DFT results

Compound & Space group & System & measured & Method & Remark & Result \\
\hline
CuMgAuGeTe$_{4}$ & I$\bar{4}$ & - & - & HSE06+D3 & - & formation energy -0.26 eV/atom \\
SrThTa$_{2}$O$_{8}$ & P2 & - & - & DFT (r2SCAN) & - & formation energy -3.47 eV/atom \\
Sc$_{4}$SeS$_{3}$ & Cmmm & - & - & DFT (r2SCAN) & - & density 4.01 g/cm³; energy above competing phases 32 meV/atom; cohesive energy 5.48 eV/atom; states at Fermi level 0.46 per eV per atom \\
CdGe$_{6}$Te$_{7}$ & R3m & - & - & r2SCAN+rVV10 & - & lattice thermal conductivity in its best direction at 300 K by the Boltzmann equation in r2SCAN 1.70 W/(m K) \\
Cd$_{3}$Zn$_{5}$Br$_{16}$ & P2/m & (1 1 $\bar{1}$) surface plane & - & r2SCAN+rVV10 & - & surface energy 0.22 J/m2 \\
MgSnP$_{2}$ & P$\bar{4}$m2 & - & - & DFT (r2SCAN) & - & shear modulus 30 GPa; Young's modulus 78 GPa \\
MoO$_{3}$ & R3 & (11$\bar{2}$0) surface plane & - & DFT (r2SCAN) & - & surface energy 0.58 J/m2 \\
Mg2FeAl3O8 & Imm2 & temperature: 300 & - & Boltzmann equation in r2SCAN+U & without scattering by spins & mean lattice thermal conductivity at 300 K by the Boltzmann equation in r2SCAN+U 28.30 W/(m K); lattice thermal conductivity in r2SCAN+U at 300 K in the worst direction 27.2 W/(m K); ratio of the best direction's lattice thermal conductivity to the worst's at 300 K by the Boltzmann equation in r2SCAN+U 1.09 \\
ScCoC$_{2}$ & P4/nmm & - & - & DFT (r2SCAN) & - & bulk modulus 216 GPa \\
Rb$_{2}$ZnSiTe$_{4}$ & I$\bar{4}$2m & (2 0 1) surface plane & - & DFT (r2SCAN) & - & surface energy 0.26 J/m2 \\
wurtzite ZnO & - & temperature: 300 & thermal conductivity = 54 W/(m K) (single crystal, along c, 300 K) & hybrid DFT (HSE06) & - & lattice thermal conductivity along c at 300 K by the Boltzmann equation in HSE06 58.83 W/(m K) \\
zinc blende GeSi & - & temperature: 300 & - & DFT (r2SCAN) & - & lattice thermal conductivity along c at 300 K by the Boltzmann equation in r2SCAN 136.20 W/(m K); rise in the lattice thermal conductivity in r2SCAN at 300 K with one isotope of each element 51.1 % \\
DyMoO$_{3}$ & Pnma & temperature: 300 & - & Boltzmann equation in r2SCAN+U & without scattering by spins & mean lattice thermal conductivity in r2SCAN+U at 300 K 1.73 W/(m K); lattice thermal conductivity in its worst direction at 300 K by the Boltzmann equation in r2SCAN+U 1.45 W/(m K); ratio of the best direction's lattice thermal conductivity to the worst's at 300 K by the Boltzmann equation in r2SCAN+U 1.31 \\
LiAl$_{2}$TaN$_{4}$ & Pmn2$_{1}$ & - & - & DFT (r2SCAN) & without LO-TO splitting & highest zone-center phonon 881 cm-1 \\
Zr$_{6}$N$_{5}$ & C2/m & (0 1 0) surface plane & - & DFT (r2SCAN) & - & work function 2.62 eV \\
LaRh$_{3}$O$_{6}$ & C2/m & - & - & DFT (r2SCAN) & - & formation energy -1.62 eV/atom \\
NaMgPO4 & P63 & - & - & DFT (PBEsol) & - & calculated band gap 4.60 eV \\
KVWO$_{6}$ & Pnma & - & - & DFT (r2SCAN) & - & magnetic moment 0.00 μB/atom \\
Os$_{8}$Al$_{4}$Ge$_{3}$Si$_{6}$ & C2/c & - & - & DFT (r2SCAN) & - & volume 14.3 Å³/atom \\
TlSbSe$_{2}$ & Fd$\bar{3}$m & - & - & r2SCAN+rVV10 & - & bulk modulus 48 GPa \\
BaZnSnS$_{4}$ & Ama2 & - & BaZnSnS4 (Fdd2): volume = 26.78 Å³/atom (diffraction) & r2SCAN+rVV10 & - & volume 26.6 Å³/atom \\
Os$_{3}$AgB$_{2}$ & P$\bar{6}$m2 & - & - & r2SCAN+rVV10 & - & bulk modulus 272 GPa \\
TiSi$_{2}$O$_{3}$N$_{2}$ & Cmcm & - & - & TASK & - & calculated excess of the least direct gap over the band gap in TASK 0.17 eV \\
Al6TeO12 & R-3 & (11-23) surface & - & DFT (r2SCAN) & - & surface energy 1.68 J/m2 \\